{"compound": "AuGaO3", "space_group": "C2/c", "method": "PBE", "atomic volume [Å³/atom]": 12.8}
{"compound": "WMoO6", "space_group": "P4/nmm", "system": "-3% biaxial strain in the (001) plane", "method": "PBEsol", "relative change in the (001) interplanar spacing [%]": 4.199}
{"compound": "wurtzite CdTe", "system": "+0.5% [1-100] uniaxial strain", "method": "PBE", "remark": "without LO-TO splitting", "highest optical phonon frequency at Γ [1/cm]": 138, "observed": "unstrained CdTe (F-43m): highest zone-centre phonon = 141 cm⁻¹ (Raman scattering)"}
{"compound": "Mo5B6", "space_group": "Cmmm", "method": "PBE", "density of states N(E) averaged over approximately EF ± 0.4 eV [states/eV per atom]": 0.393}
{"compound": "InGaNSb", "space_group": "Pmm2", "method": "rSCAN", "remark": "doubtful: it includes the strain energy of another functional's geometry", "formation enthalpy [eV per atom]": 0.04}
{"compound": "ZnNi2O4", "space_group": "I41/a", "method": "PBEsol", "net magnetic moment μ [μB per atom]": 0.28}
{"compound": "Ti3NbCo8", "space_group": "R3m", "system": "biaxial ε∥ = -1.5%, (11-20) plane", "method": "MACE-MPA-0 (machine-learned potential)", "atomic volume [Å³/atom]": 12.4}
{"compound": "LaTaSe4", "space_group": "Cmc21", "system": "at a pressure of 1 GPa", "method": "PBE", "atomic volume [Å³/atom]": 26.1}
{"compound": "Ga2NP", "space_group": "P-4m2", "method": "PBE", "atomic volume [Å³/atom]": 15.9}
{"compound": "TiTaSe2Te2", "space_group": "P-6m2", "method": "PBE", "calculated band-gap energy [eV]": 0.00}
{"compound": "Sb2SeTe2", "system": "nanosheet, both in-plane lattice constants changed by -3%", "method": "PBE+D3(BJ)", "remark": "doubtful", "ionization potential [eV]": 4.55}
{"compound": "VMoN2", "space_group": "P4/mmm", "system": "at a pressure of 9 GPa", "method": "LDA", "atomic volume [Å³/atom]": 8.9}
{"compound": "Ti4CN3", "space_group": "C2/m", "method": "PBEsol", "a [angstrom]": 9.919, "length of lattice vector b [angstrom]": 2.987, "lattice parameter c [angstrom]": 5.174, "D_calc [g/cm^3]": 5.400, "average nearest-neighbour interatomic distance [angstrom]": 2.105, "conventional unit cell angle β [°]": 100.0}
{"compound": "zinc-blende InP", "space_group": "F-43m", "method": "optB88-vdW", "formation enthalpy [eV per atom]": -0.22, "observed": "formation enthalpy = -88.7 kJ/mol (298 K)"}
{"compound": "Ir3Co7", "space_group": "P3m1", "system": "at a pressure of 2.5 GPa", "method": "r2SCAN", "net magnetic moment μ [μB per atom]": 1.37}
{"compound": "ScGa2Al2N5", "space_group": "P1", "method": "PBEsol", "effective mass of electrons [m_0]": 0.40}
{"compound": "PbGa4Te7", "space_group": "P-3m1", "method": "PBE+D3", "density of states N(E) averaged over approximately EF ± 0.4 eV [states/eV per atom]": 0.402}
{"compound": "SiGe", "space_group": "Pmma", "system": "biaxial ε∥ = +1%, (001) plane", "method": "PET-OMat-S (machine-learned potential)", "atomic volume [Å³/atom]": 22.2}
{"compound": "Y3ScO6", "space_group": "R-3", "method": "PBE", "calculated minimum vertical band gap [eV]": 4.596}
{"compound": "Hf3MoN4", "space_group": "Imm2", "method": "PET-OMat-S (machine-learned potential)", "shear modulus (VRH average) [GPa]": 145.4, "Young's modulus E in the Hill approximation [GPa]": 368.9, "Poisson's ratio (Hill)": 0.269, "longitudinal wave velocity of the polycrystalline aggregate [km/s]": 6.013, "vt (polycrystal) [km/s]": 3.380, "elastic Debye temperature θD [K]": 500.2}
{"compound": "In2PAs", "space_group": "F-43m", "system": "biaxial ε∥ = -1.6%, (001) plane", "method": "PET-OMat-S+D3(BJ) (machine-learned potential)", "elastic strain energy [meV/atom]": 3.508, "average in-plane stress (tensile positive) [GPa]": -1.293}
{"compound": "AsTaF8", "space_group": "Cmmm", "method": "PET-OMat-S+D3(BJ) (machine-learned potential)", "atomic volume [Å³/atom]": 15.2}
{"compound": "LiCa2Ga", "space_group": "Fm-3m", "method": "PBEsol", "calculated band-gap energy [eV]": 0.00}
{"compound": "SrTlVF6", "space_group": "P-31c", "method": "PBE+U", "formation enthalpy [eV per atom]": -3.27}
{"compound": "Mg2SnHgO4", "space_group": "R3m", "method": "PBE+D3(BJ)", "formation enthalpy [eV per atom]": -1.74}
{"compound": "KLaHf2O6", "space_group": "P4/mmm", "method": "MACE-MPA-0 (machine-learned potential)", "remark": "without LO-TO splitting", "highest optical phonon frequency at Γ [1/cm]": 769}
{"compound": "C15 ScAl2", "space_group": "Fd-3m", "system": "biaxial ε∥ = +3%, (001) plane", "method": "WC", "remark": "without LO-TO splitting", "highest optical phonon frequency at Γ [1/cm]": 449}
{"compound": "beta-Zr2N2S", "system": "-1.5% [1-100] uniaxial strain", "method": "HSE06@PBE", "calculated minimum vertical band gap [eV]": 2.831}
{"compound": "wurtzite GaN", "space_group": "P63mc", "system": "+0.5% uniaxial strain along [11-20]", "method": "Tersoff (force field)", "softest optical mode frequency at q = 0 (negative if unstable) [1/cm]": 153.1}
{"compound": "InGaAl2P4", "space_group": "R3m", "system": "+1.5% [0001] uniaxial strain", "method": "PBEsol", "mean transverse normal strain [%]": -0.322}
{"compound": "TaSe2", "system": "sheet", "method": "PET-MAD-S 1.6 (machine-learned potential)", "average two-dimensional elastic modulus E2D [N/m]": 68.09}
{"compound": "ZrSnSe4", "system": "sheet", "method": "HSE06", "electron affinity χ [eV]": 6.05}